Computed values

## EuCO3 in P63mc
r2SCAN+rVV10 results
average volume per atom: 12.5 A^3/atom

## Mn3Os in I4/mmm
GGA-PBE results
average volume per atom: 12.3 A^3/atom

## PHF2 in Cm
r2SCAN+D4 results
average volume per atom: 15.0 A^3/atom

## LuMn5Bi6 in P-3m1
r²SCAN results
average volume per atom: 28.2 A^3/atom

## Gd3ScO6 in R-3
GGA-PBE results
average volume per atom: 14.9 A^3/atom

## AlVO4 in P-1
GGA-PBEsol results
average volume per atom: 11.8 A^3/atom

## LiSrScAs2 in I-4m2
r²SCAN results
average volume per atom: 23.7 A^3/atom

## ordered CuBSe0.5S1.5 in P2221
r²SCAN results
average volume per atom: 14.7 A^3/atom

## LiAgCrO4 in I-4
GGA-PBE results
average volume per atom: 15.2 A^3/atom

## Fe3CrO6 in C2/m
r2SCAN+U results
average volume per atom: 10.9 A^3/atom

## (SCl2)(POCl3) in C2/m
r2SCAN+D4 results
average volume per atom: 26.9 A^3/atom

## Na2Cd4S5 in R3m
r2SCANh results
average volume per atom: 24.1 A^3/atom

## Cr3O7 in Immm
r2SCAN+U results
average volume per atom: 10.7 A^3/atom

## Cs2SnI2Cl4 in I4/mmm
r2SCAN+rVV10 results
average volume per atom: 34.8 A^3/atom

## Ba2Co2O5 in P21
r2SCAN+U results
average volume per atom: 15.3 A^3/atom

## Cu5Au2O8 in Immm
r²SCAN results
average volume per atom: 13.3 A^3/atom

## CaSiO(OH)3Cl in P3
r2SCAN+rVV10 results
average volume per atom: 11.1 A^3/atom

## CeB3C3 in Pm-3n
GGA-PBE results
average volume per atom: 8.2 A^3/atom

## KPrTe2 in R-3m
GGA-PBE results
average volume per atom: 38.7 A^3/atom
expt.: volume = 37.21 Å³/atom (diffraction)

## LiScPtZn in F-43m
r²SCAN results
average volume per atom: 15.7 A^3/atom

## Ir2P in Fm-3m
r²SCAN results
average volume per atom: 14.2 A^3/atom
expt.: volume = 14.19 Å³/atom (diffraction)

## Cr2FeC in Pnma
GGA-PBE results
average volume per atom: 9.5 A^3/atom

## GdYCu4 in Imm2
r²SCAN results
average volume per atom: 17.8 A^3/atom

## PbFCl-type CaHCl in P4/nmm
r2SCAN+rVV10 results
average volume per atom: 16.4 A^3/atom
expt.: volume = 16.96 Å³/atom (diffraction)